{"compound": "rhombohedral ZnCo4S5", "space_group": "R3m", "method": "r²SCAN+rVV10", "calculated minimum direct energy gap [eV]": 0.75}
{"compound": "Eu2SeF2", "space_group": "P-3m1", "method": "r²SCAN", "volume per atom [Å3/atom]": 21}
{"compound": "orthorhombic TlNiO3", "space_group": "Pnma", "method": "r²SCAN", "E_f [eV/atom]": -0.9}
{"compound": "LiCaAu", "space_group": "F-43m", "method": "r²SCAN", "magnetization M [Bohr magnetons per atom]": 0.0}
{"compound": "monoclinic Si2O(BO3)2", "space_group": "Cc", "method": "r²SCAN", "magnetization M [Bohr magnetons per atom]": 0.0}
{"compound": "MnB2O4", "space_group": "P21", "method": "r²SCAN+U", "E_f [eV/atom]": -2.5}
{"compound": "orthorhombic Mn3O4", "space_group": "Cmmm", "method": "r²SCAN", "D_calc [g/cm^3]": 4.91, "decomposition energy ΔEd (compound minus competing phases) [meV per atom]": 123, "cohesive energy [eV/atom]": 4.97, "electronic density of states at the Fermi level N(EF) [per eV per atom]": 0.20, "measured": "Mn3O4 (I41/amd): density = 4.86 g/cm³ (298 K), cohesive energy = 4.7774 eV per atom (enthalpy of atomisation at 298 K)"}
{"compound": "trigonal Li7O2F3", "space_group": "P3m1", "method": "r²SCAN", "D_calc [g/cm^3]": 2.14, "decomposition energy ΔEd (compound minus competing phases) [meV per atom]": 44, "cohesive energy [eV/atom]": 4.15}
{"compound": "orthorhombic Ba2Cd3Bi4", "space_group": "Cmce", "method": "r²SCAN+rVV10", "D_calc [g/cm^3]": 8.49, "decomposition energy ΔEd (compound minus competing phases) [meV per atom]": -2, "cohesive energy [eV/atom]": 2.67, "electronic density of states at the Fermi level N(EF) [per eV per atom]": 0.32}
{"compound": "tetragonal BaSr2Cl6", "space_group": "I4/mmm", "method": "r²SCAN", "B0 [GPa]": 36}
{"compound": "Sc3Cu4Sn4", "space_group": "P-43m", "method": "GGA-PBE", "volume per atom [Å3/atom]": 22}
{"compound": "rhombohedral KBe2(BO3)F2", "space_group": "R32", "method": "PBEsol, at 300 K with vibrations", "atomic volume at 300 K with phonon contributions (PBEsol) [Å3/atom]": 12.21, "measured": "volume = 11.78 Å³/atom (diffraction)"}
{"compound": "tetragonal SrHI", "space_group": "P4/nmm", "method": "HSEsol", "E_f [eV/atom]": -1.3}
{"compound": "SiC3H9Cl", "space_group": "P21/m", "method": "r²SCAN+D4", "magnetization M [Bohr magnetons per atom]": 0.0}
{"compound": "rhombohedral Ba2CrRuO6", "space_group": "R-3m", "method": "r²SCAN+U", "calculated minimum direct energy gap [eV]": 1.25}
{"compound": "cubic YAg2In", "space_group": "Fm-3m", "method": "r²SCAN", "modulus of rigidity (G) [GPa]": 27, "modulus of elasticity in tension [GPa]": 73}